compound	space group	system	theory	remark	result	experiment
Pt-Co-Cu compound PtCoCu6	P4/mmm	-	BLYP	-	largest spin moment on one atom 1.416 μB	-
CrNbO4 (chromium orthoniobate)	I-4m2	N atom occupying an O lattice site (next to 1 Cr and 2 Nb), 12.5% N	DFT-r2SCAN	-	density of states within about 0.4 eV of the Fermi level 0.283 states/eV per atom; spin polarisation near the Fermi level 99.99 %; net spin moment of the cell 5 μB; largest spin moment on one atom 2.544 μB	-
NaAuSe	P63/mmc	(11-20) surface, 4.4 Å film	DFT-PBEsol	-	surface energy 0.3 J/m²	-
orthorhombic nickel monogermanide(110) surface	-	8.7 Å film	DFT-r2SCAN	-	surface energy 1.6 J/m²	-
K3P (tripotassium phosphide)	P6_3/mmc	(0001) surface, 15.2 Å film	DFT-PBE	-	surface energy 0.2 J/m²	-
scandium aluminum indium nitride Sc8AlInN10	P2/m	-	DFT-PBEsol	doubtful: it includes the strain energy of another functional's geometry	energy of mixing from Sc4InN5 and Sc4AlN5 in the R-3m structure 12.19 meV/atom	-
CdHgAsI	R3m	-	r2SCAN+D3(BJ)	-	calculated band gap 0.0 eV	-
SnSi4C5	I-4m2	neutral C monovacancy (site 3 of 3), 50-atom cell, from the pure elements	DFT-PBE	-	formation energy 1.5 eV	-
Ti2SiGe	Pmmm	Sb atom occupying a Ge lattice site, 25% Sb	DFT-PBEsol	-	density of states within about 0.4 eV of the Fermi level 0.662 states/eV per atom	-
Pd-Ni compound PdNi2	P-3m1	-	PET-OMat-S (machine-learned potential)	-	volume 12 Å³ per atom	-
β-MgCl2	P-3m1	sheet, 1 layer	HSE06@PBE	-	ionization potential 9.2 eV	-
Al6C3SeS2	P31m	-	SevenNet-l3i5 (machine-learned potential)	-	volume 16 Å³ per atom	-
Ga2B3N2P3	Cm	-	MACE-MPA-0 (machine-learned potential)	-	shear modulus (Hill average) 35.58 GPa; Young's modulus (Hill average) 91.89 GPa; highest zone-centre vibration of the computed cell 743.0 cm⁻¹	-
HfZr7C6N2	C2/m	-	DFT-r2SCAN	-	volume 13 Å³ per atom	-
CdZrCSe(11-20) surface	P3m1	4.0 Å film	DFT-PBE	-	surface energy 0.5 J/m²	-
Mg2SSe(11-20) surface	R3m	8.3 Å film	DFT-r2SCAN	-	calculated band gap 3.5 eV	-
ScGe2SbTe5	P3m1	neutral Te monovacancy (next to 3 Sc), 36-atom cell, from the pure elements	DFT-PBE	doubtful: it includes the strain energy of another functional's geometry	formation energy 3.0 eV	-
SnSiO4(100) surface	P-42_1m	8.9 Å film	HSE06@PBE	-	electron affinity 5.3 eV	-
SbSeI (antimony selenide iodide)	Pnma	-	PET-MAD-S 1.6+D3(BJ) (machine-learned potential)	-	formation energy -0.5 eV per atom	formation enthalpy = -77.31 kJ/mol (powder, 298 K, electromotive force)
Sc2Al	-	(10-10) film, about 13 Å thick	DFT-PBEsol	-	work function 3.7 eV	-
Ta3CN2(010) surface	Cm	7.4 Å film	DFT-PBEsol	-	surface energy 3.3 J/m²	-
Nb2S3Se	P3m1	Fe atom occupying a Nb lattice site (next to 6 S), 1 in 8	PBE+D3(BJ)	doubtful	density of states within about 0.4 eV of the Fermi level 0.478 states/eV per atom	-
Cs4Hg2TeS3	Pm	-	PET-MAD-S 1.6 (machine-learned potential)	-	formation energy -1.0 eV per atom	-
PdNiSi4	R-3m	neutral Ni vacancy, 24-atom cell, from the pure elements	PET-OMat-S (machine-learned potential)	doubtful: it relaxed to a cell whose proportions differ from the given one's by over 8%	formation energy 2.0 eV	-